Crystal & Space group & System & experiment & Functional & Remark & Result \\
\hline
rhombohedral aluminum trihydride & R3̄c, #167 & - & - & PBEsol & - & elastic stiffness coefficient c33 123.0 GPa; elastic stiffness coefficient c44 57.12 GPa; VRH Poisson's ratio 0.056; aggregate compressional wave velocity VP 8.043 km/s; transverse elastic wave velocity in the polycrystal 5.517 km/s; Debye temperature derived from elastic moduli 893.8 K \\
Mo2AsB & P-6m2 & on the lattice of Mo2AsP & - & PBEsol & - & average distance from each atom to its closest neighbor 2.425 Å; mean distance between the boron site and the 6 closest atoms 2.358 Å \\
tetragonal NbCo₂Al & P4/mmm, #123 & - & - & LDA & - & electronic density of states near the Fermi level (within about 0.2 eV) 0.707 states/eV per atom; avg. Fermi velocity vF 3.927 10⁵ m/s \\
TiMoSi & I41md & - & - & r2SCAN & doubtful & electronic density of states near the Fermi level (within about 0.2 eV) 0.578 states/eV per atom \\
cubic aluminium & Fm3̄m, #225 & under 20 GPa & Al (Fm-3m) at ambient pressure: volume 16.60 Å³/atom (diffraction) & EAM (force field) & - & cell volume per atom 14 Å^3/atom \\
LiF & Fm-3m & +1.5% uniaxial strain along [001] & unstrained LiF (Fm-3m): volume 8.17 Å³/atom (diffraction) & PBEsol & - & cell volume per atom 8 Å^3/atom \\
tetragonal TiAgRu₂ & I4̄m2, #119 & - & - & PBEsol & - & cell volume per atom 14 Å^3/atom \\
cubic ordered AlSb₀.₇₅P₀.₂₅ & P4̄3m, #215 & - & - & PBEsol & - & formation energy per atom -0.2 eV per atom \\
A15 Nb3Sn & Pm-3n & - & NbSn0.3333 (alloy, Pm-3n): formation enthalpy -21.59 kJ/mol (298 K, Knudsen effusion mass spectrometry at high temperature) & SCAN & doubtful: it includes the strain energy of another functional's geometry & formation energy per atom -0.3 eV per atom \\
B1 zirconium(IV) carbide & - & +3% (001) biaxial strain & unstrained ZrC (Fm-3m): volume 12.98 Å³/atom (298 K, diffraction) & LDA & - & cell volume per atom 13 Å^3/atom \\
tetragonal Ti₂Ag & I4/mmm, #139 & +1.5% (001) biaxial strain & - & PET-OMAD-S (machine-learned potential) & - & cell volume per atom 17 Å^3/atom \\
argutite (germanium(IV) oxide) & - & under 12 GPa & GeO2 (rutile, P42/mnm) at ambient pressure: band gap 4.6 eV (single crystal, spectroscopic ellipsometry) & GW (G0W0 from PBE) & - & theoretical bandgap energy 4.4 eV \\
tetragonal Al₂GaN₃ & I4/mmm, #139 & - & - & PBEsol & without LO-TO splitting & highest Γ-point phonon frequency 714 1/cm \\
bcc strontium & - & - & - & LDA & - & electronic density of states near the Fermi level (within about 0.4 eV) 1.170 states/eV per atom \\
trigonal Ge₅Si & P3m1, #156 & +0.75% (112̄0) biaxial strain & - & PBEsol & doubtful & lattice thermal conductivity in the c direction at 300 K 28.38 W m⁻¹ K⁻¹ \\
trigonal Nb₄Al₂CN & P3̄m1, #164 & - & - & PBE & - & cell volume per atom 15 Å^3/atom \\
cubic VCoSi & F4̄3m, #216 & - & - & PET-OMat-S (machine-learned potential) & - & B0 190 GPa \\
tetragonal RuGe₂ & I4/mmm, #139 & - & - & PBE & - & magnetization M 0.1 μB per atom \\
InAlP2 & P3m1 & -1.6% biaxial strain in the (0001) plane & - & PBEsol & - & cell volume per atom 22 Å^3/atom \\
hexagonal close-packed zirconium & - & under 2 GPa & - & EAM (force field) & without LO-TO splitting & highest Γ-point phonon frequency 183 1/cm \\
cubic LaAl₆ & Pm3̄m, #221 & - & - & WC & doubtful: the average over energy may be far from the value at the Fermi level itself, and can even change the other way & electronic density of states near the Fermi level (within about 0.2 eV) 0.930 states/eV per atom \\
rhombohedral rubidium dichloroiodate & R3̄m, #166 & - & - & PET-OMat-S (machine-learned potential) & - & B0 9 GPa \\
SrFI & P4/nmm & - & - & PBEsol & without LO-TO splitting & highest Γ-point phonon frequency 289 1/cm \\
3R-YCuO₂ & - & - & - & PBEsol+U & - & cell volume per atom 15 Å^3/atom \\